Computed values

[HSE06@PBE] HfZrSn2S8 (P3m1), neutral S vacancy (V_S) (site 2 of 8), 36-atom host supercell: calculated width of the largest electronic gap close to EF = 1.465 eV, calculated E_LUMO − E_HOMO = 1.465 eV
[GGA-PBEsol] HfZrGeSnO8 (I-4): calculated width of the largest electronic gap close to EF = 3.435 eV, calculated E_LUMO − E_HOMO = 3.435 eV
[GGA-PBE] Hg2ZnTe3 (C2), substitutional Li impurity at the Hg site (Li_Hg), on 1 of 8 sublattice sites: calculated width of the largest electronic gap close to EF = 0.576 eV, calculated E_LUMO − E_HOMO = 0.000 eV
[HSE06 hybrid DFT] ScSi2NbO8 (I-4m2), neutral Nb on the Si site (Nb_Si) (site 1 of 2), 36-atom host supercell: calculated width of the largest electronic gap close to EF = 3.616 eV, calculated E_LUMO − E_HOMO = 0.124 eV, total spin magnetic moment of the cell = 0.999 μB, maximum local spin moment = 0.423 μB
[r2SCAN meta-GGA] gamma-Si3N4 (Fd-3m), neutral Si vacancy (V_Si) (6-fold site), 28-atom host supercell: calculated width of the largest electronic gap close to EF = 2.881 eV, calculated E_LUMO − E_HOMO = 0.000 eV [measured: undoped Si3N4 (γ, spinel, Fd-3m): band gap 5.05 eV]
[r2SCAN meta-GGA] HfZrS3Se, substitutional P impurity at the S site (P_S) (site 1 of 3) in a sheet, doped with 16.7% phosphorus: calculated width of the largest electronic gap close to EF = 0.686 eV, calculated E_LUMO − E_HOMO = 0.000 eV
[HSEsol] SnTiS4 (P-3m1): calculated width of the largest electronic gap close to EF = 1.135 eV, calculated E_LUMO − E_HOMO = 1.135 eV
[GGA-PBE] ZnSiO3 (C2/m), neutral H interstitial (H_i), 30-atom host supercell: calculated width of the largest electronic gap close to EF = 2.626 eV, calculated E_LUMO − E_HOMO = 0.000 eV
[PW91] InPS4 (I-4): calculated width of the largest electronic gap close to EF = 2.324 eV, calculated E_LUMO − E_HOMO = 2.324 eV [measured: band gap 3.44 eV]
[GGA-PBE] ordered Mg0.25Cd0.75Te (P3m1): calculated width of the largest electronic gap close to EF = 0.933 eV, calculated E_LUMO − E_HOMO = 0.933 eV
[r2SCAN meta-GGA] MgCdZn4O6 (P3m1), neutral Zn vacancy (V_Zn) (site 3 of 4), 36-atom host supercell (remark: doubtful: the moment doesn't fit the electron count, so bands are partly filled on this k-mesh): calculated width of the largest electronic gap close to EF = 1.141 eV, calculated E_LUMO − E_HOMO = 0.000 eV
[HSE06 hybrid DFT] rutile ZnF2 (P42/mnm): calculated width of the largest electronic gap close to EF = 6.053 eV, calculated E_LUMO − E_HOMO = 6.053 eV [measured: band gap 7.0 eV]